DFT results

Task: estimate the DFT (r2SCAN) result for ZrTiN2 (P4/mmm).
Answer: resistivity at 300 K of a square wire 8 nm wide in r2SCAN, with any correction for spin-orbit coupling 26.9 μΩ cm, Drude lifetime of the electrons at 300 K in r2SCAN, with any correction for spin-orbit coupling 3.2 fs, phonon-limited resistivity at 77 K by Ziman's formula in r2SCAN, with any correction for spin-orbit coupling 3.18 μΩ cm, plasma energy in r2SCAN, with any correction for spin-orbit coupling 7.74 eV, rise of the phonon-limited resistivity with temperature at 300 K in r2SCAN, with any correction for spin-orbit coupling 0.394 % per K and ratio of the highest to the lowest resistivity by direction in r2SCAN, with any correction for spin-orbit coupling 1.22

Task: estimate the DFT (r2SCAN) result for lanthanum(III) molybdate (La₂Mo₃O₁₂) (#15).
Answer: volume 15 Å³ per atom
In experiments on it, the volume is 15.21 Å³/atom (diffraction).

Q: What does phonons alone in r2SCAN, at 300 K give for Sc₄TiN₅ (#139)?
A: The mean free path of electrons at 300 K is 10.5 nm and the phonon-limited resistivity at 300 K is 30.69 μΩ cm.

Task: estimate the DFT (r2SCAN) result for cubic double perovskite strontium aluminum tantalate.
Answer: calculated least direct gap 4.18 eV